Crystal & Space group & System & measured & Theory & Remark & Result \\
\hline
FeO & P4_2/mmc & - & - & r²SCAN & not the ground state & magnetization M 1.12 Bohr magnetons per atom \\
Ge & - & - & shear modulus 54.8 GPa, Young's modulus 131.6 GPa (isotropic aggregate from single-crystal elastic data), C11 128.4 GPa (diamond, 298 K), C12 48.3 GPa (single crystal, 298 K), C44 67.1 GPa (single crystal, 298 K), Poisson's ratio 0.278 (diamond cubic, 125 to 375 K) & GFN1-xTB (tight binding) & - & shear modulus (VRH average) 32.72 GPa; aggregate Young's modulus Y (VRH) 84.83 GPa; second-order elastic constant C11 103.8 GPa; second-order elastic constant C12 52.18 GPa; second-order elastic constant C44 38.36 GPa; Hill-averaged Poisson ratio 0.296 \\
LiW2O4 & Fd-3m & - & - & GGA-PBEsol & - & volume 10.2 A^3/atom \\
WSeS & P-3m1 & - & - & PET-OMat-S+D3(BJ) (machine-learned potential) & - & volume 18.8 A^3/atom \\
InScN2 & P3m1 & - & - & HSE03 & - & theoretical minimum vertical band gap 2.412 eV \\
In3Cu5O4 & P2 & - & - & PBEsol+D3(BJ) & doubtful & DOS near EF (about ±0.4 eV) 0.187 states/eV per atom \\
Sr2HfTiO6 & Amm2 & -1.6% biaxial strain in the (010) plane & - & GGA-PBEsol & - & orientationally averaged effective hole mass (harmonic average) 1.226 m_0; average of the two in-plane principal stresses (tension taken as positive) -5.447 GPa \\
Mg10CdPb & P-62m & - & - & GGA-PBEsol & - & theoretical band gap 0.00 eV \\
BiI3 & P-3 & - & volume 41.94 Å³/atom (diffraction) & PET-OMat-S+D3(BJ) (machine-learned potential) & - & volume 45.1 A^3/atom \\
NaTl3 & Pm-3m & - & - & MACE-MPA-0 (machine-learned potential) & - & lowest q = 0 optical phonon frequency ν_opt (minus sign if imaginary) 37.35 cm-1 \\
PbSnO2 & - & atomically thin sheet, uniaxial strain of +2% in the sheet plane, transverse to the shortest primitive vector, no Poisson relaxation & - & optB88-vdW & - & orientationally averaged effective hole mass (harmonic average) 3.972 m_0 \\
Sr2ZrRuO6 & I4/m & uniaxially strained by +3.6% along [100] & - & AM05 & - & DOS near EF (about ±0.2 eV) 0.287 states/eV per atom; spin polarisation near the Fermi level -76.95 %; highest spin magnetic moment among all atomic sites 1.292 Bohr magnetons \\
Y2AgO4 & I4/mmm & under 8 GPa & - & GGA-PBEsol & - & theoretical band gap 0.00 eV \\
Ni3Sn2Bi2 & C2/m & biaxially strained by -3% in the (010) plane & - & GGA-PBEsol & - & distance from bismuth to the furthest atom in its first coordination sphere 2.728 Å; strain perpendicular to the (010) plane 3.052 % \\
Pb2GeSe3 & P-3m1 & - & - & MACE-MPA-0 (machine-learned potential) & - & second-order elastic constant C44 36.39 GPa; Hill-averaged Poisson ratio 0.294; longitudinal sound velocity vl (polycrystalline) 3.317 km/s; polycrystalline transverse sound velocity 1.793 km/s; θD from elastic constants 197.3 K \\
V2Ir3Cu3 & P-4m2 & under 10 GPa & - & WC & - & DOS near EF (about ±0.2 eV) 0.965 states/eV per atom \\